{"compound": "LaOH", "space_group": "F-43m", "system": "(110) surface, 6.0 Å film", "method": "PBEsol", "computed E_g [eV]": 2.83}
{"compound": "monoclinic Ti4Co3Pt", "space_group": "C2/m", "method": "HSE06", "computed E_g [eV]": 0.00}
{"compound": "Co3Se4", "space_group": "C2/m", "method": "r2SCAN", "computed E_g [eV]": 0.00}
{"compound": "rhombohedral Au2AgZn", "space_group": "R-3m", "system": "(11-20) surface, 13.1 Å film", "method": "vdW-DF-cx", "computed E_g [eV]": 0.00}
{"compound": "HfTiPd4Al2", "space_group": "P-6m2", "system": "(11-20) surface, 6.3 Å film", "method": "HSE06", "computed E_g [eV]": 0.00}
{"compound": "cubic LiTaCoAl", "space_group": "F-43m", "system": "(110) surface, 12.5 Å film", "method": "HSE06", "computed E_g [eV]": 0.00}
{"compound": "Pt4Au", "system": "film with its surfaces parallel to the (101) planes, about 10 Å thick ({531} on the underlying cubic axes), with Ni for the outermost Pt", "method": "HSE06", "computed E_g [eV]": 0.00}
{"compound": "orthorhombic MgInBr3", "space_group": "Pnma", "system": "(010) surface, 3.9 Å film", "method": "HSEsol", "computed E_g [eV]": 4.32}
{"compound": "tetragonal Hg2SiTe4", "space_group": "I-42m", "system": "(101) surface, 16.7 Å film", "method": "LDA", "computed E_g [eV]": 0.81}
{"compound": "monoclinic Bi2OS2", "space_group": "C2/m", "system": "2D sheet, 1 layer", "method": "HISS+SOC", "computed E_g [eV]": 2.48, "lab value": "Bi2OS2 (P4/nmm): optical gap = 0.99 eV (from a Tauc plot that assumes a direct transition, at an unstated temperature, by diffuse reflectance, on a powder)"}
{"compound": "monoclinic ZnCd5S5Se", "space_group": "P2", "method": "HSE06", "computed E_g [eV]": 2.08}
{"compound": "orthorhombic Cd2ZnSeTe2", "space_group": "Cmc2_1", "system": "(100) surface, 19.8 Å film", "method": "sX-LDA", "computed E_g [eV]": 1.77}
{"compound": "AuCu3-type YSn3", "space_group": "Pm-3m", "system": "(111) surface, 10.7 Å film", "method": "PBEsol", "computed E_g [eV]": 0.00}
{"compound": "orthorhombic Fe5Pt4Ni", "space_group": "Pmmm", "system": "(110) surface, 6.5 Å film", "method": "HSE06", "computed E_g [eV]": 0.00}
{"compound": "orthorhombic Cs2Rb2TeSe", "space_group": "Imma", "method": "evGW0@r2SCAN", "computed E_g [eV]": 3.22}
{"compound": "Mn4Fe4Co", "space_group": "I4/mmm", "method": "PBEsol+DMFT", "computed E_g [eV]": 0.00}
{"compound": "BaIrCu", "space_group": "C2/m", "system": "(100) surface, 5.3 Å film", "method": "HSE06", "computed E_g [eV]": 0.00}
{"compound": "CaS2C2O6F6", "space_group": "R-3", "system": "sheet, 1 layer", "method": "r2SCAN+D4", "computed E_g [eV]": 7.48}
{"compound": "Ba2CaS3", "space_group": "Immm", "system": "(100) surface, 4.3 Å film", "method": "HSE06", "computed E_g [eV]": 3.13}
{"compound": "monoclinic Ga2Al10As7PSb4", "space_group": "Cm", "method": "optPBE-vdW", "computed E_g [eV]": 0.00}
{"compound": "tetragonal Ir8Rh", "space_group": "I4/mmm", "system": "(100) surface, 8.1 Å film", "method": "HSE06", "computed E_g [eV]": 0.00}
{"compound": "Li2WO4-IV", "space_group": "C2/c", "method": "r2SCAN+D3(BJ)", "computed E_g [eV]": 4.21, "lab value": "Li2WO4 (R-3): optical gap = 3.5 eV (indirect allowed Tauc fit, UV-Vis Kubelka-Munk Tauc plot)"}
{"compound": "monoclinic ZrS2", "space_group": "P2_1/m", "system": "(100) surface, 4.8 Å film", "method": "optB88-vdW", "computed E_g [eV]": 0.95, "lab value": "bulk ZrS2 (phase not stated): band gap = 1.68 eV (single crystal, 298 K, indirect, E perpendicular to c, optical transmission)"}
{"compound": "hexagonal YMnC2", "space_group": "P6_3/mmc", "method": "PBEsol+DMFT", "computed E_g [eV]": 0.00}
{"compound": "hexagonal Sc2Fe3Si", "space_group": "P6_3/mmc", "system": "(10-10) surface, 8.5 Å film", "method": "HSE06", "computed E_g [eV]": 0.00}
{"compound": "MgZr3Pt2PdAl2", "space_group": "Amm2", "system": "(010) surface, 6.2 Å film", "method": "r2SCAN+SOC", "computed E_g [eV]": 0.00}
{"compound": "Ir2InO6", "space_group": "P-31m", "method": "PBEsol", "computed E_g [eV]": 0.00}
{"compound": "monoclinic AuAsTe", "space_group": "C2/m", "system": "(100) surface, 22.9 Å film", "method": "HSE06", "computed E_g [eV]": 0.00}
{"compound": "tetragonal CaMgIn", "space_group": "P4/nmm", "system": "(100) surface, 17.8 Å film", "method": "HISS", "computed E_g [eV]": 0.00}
{"compound": "Cs2BaI4", "space_group": "C2/m", "system": "(010) surface, 10.1 Å film", "method": "LDA", "computed E_g [eV]": 3.26}
{"compound": "Cu2HgGeSSe3", "space_group": "Cm", "method": "MS2", "remark": "doubtful: the gap is so narrow that the bands may be crossed or inverted", "computed E_g [eV]": 0.03}
{"compound": "orthorhombic Y2PdAuAl4", "space_group": "Amm2", "method": "r2SCAN", "computed E_g [eV]": 0.00}